Simulation summary

* CoFe4Si (P3m1): r2SCAN net magnetization 1.9 μB per atom
* In3AgP2Te2 (P-4m2), interstitial F atom: r2SCAN+rVV10 (remark: may include the filling of a band) binding energy of an extra fluorine atom to the host lattice 3.15 eV
* In2MnZn4Te8 (I-4m2): HSE06 theoretical smallest valence-to-conduction band separation at the same k-point 1.47 eV
* Y3ReB7 (Cmcm): r2SCAN volume 12 Å^3/atom; vs measured: volume = 11.86 Å³/atom (diffraction)
* Ir2Zr3Er (Pmc2_1): r2SCAN volume 21 Å^3/atom
* PtSr2N2 (I4/mmm): r2SCAN volume 19 Å^3/atom
* Fe6ZnMgCa8Si16O48 (C2): r2SCAN+U (remark: the magnetic order is undecided) largest local moment 3.48 Bohr magnetons, μ_0M_s 0.10 T, energy advantage of parallel spin alignment over the best alternative arrangement -1 meV per magnetic atom
* Cu3Ni(221) surface (Pm-3m), spin-unpolarized: r2SCAN work function φ 4.6 eV
* Al8Fe4Tb(111) surface (I4/mmm), slab: large: RPBE adsorption energy of atomic nitrogen at the GGA-RPBE level -0.69 eV, adsorption energy of atomic oxygen at the GGA-RPBE level -1.45 eV, RPBE adsorption energy difference E_ads(N) − E_ads(O) 0.75 eV
* scandium orthoaluminate perovskite(121) surface: G₀W₀@r2SCAN, with the vacuum from r2SCAN G0W0 electron affinity of the most stable surface 1.30 eV, G0W0 ionization potential of the most stable surface 8.98 eV
* indium orthovanadate-V: HSE06 HSE06 Fermi surface complexity factor for electrons 2.1, smallest principal electron effective mass (HSE06) 1.27 m_e, largest principal electron effective mass (HSE06) 7.57 m_e, HSE06 minimum direct CB1–CB2 splitting near the CBM 0.55 eV, assured electron Fermi-surface complexity factor Nv*K* at the HSE06 level 1.9, assured conduction-band density of states effective mass at the HSE06 level 2.98 m_e
* luzonite Ga3AlAs4 (P-43m), (331) surface: r2SCAN+rVV10 (remark: may be polar) specific surface energy 1.1 J/m2